{"formula": "γ-salt of tartar", "xc": "r2SCAN meta-GGA", "computed electronic band gap [eV]": 4.57}
{"formula": "ordered Sn0.5Ge0.5O2", "sg": "Pmn21", "xc": "r2SCAN meta-GGA", "computed electronic band gap [eV]": 1.32}
{"formula": "ordered In0.25Ga0.25Al0.5P", "sg": "P3m1", "case": "ordered, space group P3m1, 30% unlike pairs", "xc": "GGA-PBE", "computed electronic band gap [eV]": 1.19}
{"formula": "GaN3Y2", "sg": "P3m1", "xc": "GW (G₀W₀@PBE)", "computed electronic band gap [eV]": 1.65}
{"formula": "NbO3Sr", "sg": "Pm-3m", "case": "under an applied pressure of 20 GPa", "xc": "rSCAN", "computed electronic band gap [eV]": 0.00}
{"formula": "GaTe", "sg": "R3m", "case": "on the lattice of GaSe", "xc": "r2SCAN+D4", "computed electronic band gap [eV]": 0.37, "lab value": "unstrained GaTe (phase not stated): band gap 1.8 eV (single crystal, 77 K, from n = 1, 2 exciton lines, exciton absorption series)"}
{"formula": "HfSeTe", "case": "2D sheet, cell parameters taken from WSeTe", "xc": "HSE06 hybrid DFT", "computed electronic band gap [eV]": 0.00}
{"formula": "TiTaMo4", "sg": "P2/m", "case": "-1.5% biaxial strain in the (001) plane", "xc": "r2SCAN meta-GGA", "computed electronic band gap [eV]": 0.00}
{"formula": "AlV", "sg": "P-6m2", "case": "cell parameters taken from TiAl", "xc": "GGA-PBEsol", "computed electronic band gap [eV]": 0.00}
{"formula": "PbSe2Zn", "sg": "R-3m", "case": "under an applied pressure of 1 GPa", "xc": "GGA-PBEsol", "computed electronic band gap [eV]": 0.00}
{"formula": "Zr4SSe7", "sg": "C2", "xc": "HSE06@PBE", "computed electronic band gap [eV]": 2.64}
{"formula": "demicheleite-(I) (bismuth thioiodide)", "sg": "Pnma", "case": "-1.5% uniaxial strain parallel to [010]", "xc": "PBE+D3(BJ)", "computed electronic band gap [eV]": 1.76, "lab value": "unstrained BiSI (Pnma): band gap 1.63 eV (band-edge photoluminescence peak at room temperature)"}
{"formula": "calcium dichloride (CaCl2)", "sg": "R-3m", "xc": "HSE06 hybrid DFT", "computed electronic band gap [eV]": 6.75, "lab value": "CaCl2 (Pnnm): band gap 10.5 eV (single crystal, XPS and quantum yield)"}
{"formula": "Pb2TiZrO6", "sg": "P4/mmm", "xc": "GGA-PBEsol", "computed electronic band gap [eV]": 1.62}
{"formula": "SSeSn", "sg": "P3m1", "case": "cell parameters taken from GeSSe", "xc": "HSE06+D3(BJ)", "computed electronic band gap [eV]": 0.91, "lab value": "SSeSn (alloy, P-3m1): band gap 1.59 eV (nanostructure, diffuse reflectance)"}
{"formula": "WSSe", "case": "sheet", "xc": "HSEsol", "computed electronic band gap [eV]": 2.38}